compound  symmetry  case  method  remark  result  observed
rhombohedral Sn<sub>2</sub>Pb<sub>3</sub>Se<sub>2</sub>Te<sub>3</sub>  R3m  -  HSE06  doubtful: it includes the strain energy of another functional's geometry  formation enthalpy -0.4 eV per atom  -
orthorhombic Mg<sub>5</sub>OSe<sub>4</sub>  Immm  -  r2SCANh+SOC  -  calculated band gap E<sub>g</sub> 2.6 eV  -
monoclinic Rb<sub>2</sub>Cs<sub>2</sub>Zn<sub>4</sub>AsP<sub>3</sub>  Cm  -  PET-MAD-S 1.6 (machine-learned potential)  -  formation enthalpy -0.6 eV per atom  -
cubic BaPt<sub>4</sub>Cd  F-43m  -1% biaxial strain in the (001) plane  r2SCAN  -  mean atomic volume 19 Å³/atom  -
tetragonal MnHg<sub>3</sub>Se<sub>4</sub>  P-42m  -  PBEsol  -  net magnetization 0.0 Bohr magnetons per atom  -
orthorhombic BaYAgTe<sub>3</sub>  Cmcm  -  PBEsol  -  mean atomic volume 31 Å³/atom  volume 31.42 Å³/atom (diffraction)
rhombohedral HfCdNAs  R-3m  -  TM  -  mean density of states in a window of roughly ±0.2 eV centred on E<sub>F</sub> 0.391 states/eV per atom  -
hexagonal barium disilicide  P6/mmm  -  PBEsol  -  mean density of states in a window of roughly ±0.2 eV centred on E<sub>F</sub> 0.579 states/eV per atom; average Fermi velocity 5.496 10⁵ m/s  -
orthorhombic CaMgS<sub>2</sub>  Cmcm  -  r2SCAN  -  lowest Γ-point phonon frequency excluding acoustic modes (imaginary reported as negative) -36.52 cm-1  -
monoclinic tricalcium tungstate  C2/m  -  r2SCAN+rVV10  -  formation enthalpy -3.1 eV per atom  Ca3WO6 (P21/c): formation enthalpy -2930.5 kJ/mol, or -3.0372 eV/atom (298 K)
trigonal Hg<sub>2</sub>Zn<sub>4</sub>S<sub>3</sub>Se<sub>3</sub>  P3m1  -  PBEsol  -  elastic Debye temperature θ<sub>D</sub> 233.7 K  -
rhombohedral ordered Cd<sub>0.5</sub>Hg<sub>0.5</sub>S  R3m  at 6 GPa  HISS  -  calculated band gap E<sub>g</sub> 1.6 eV  -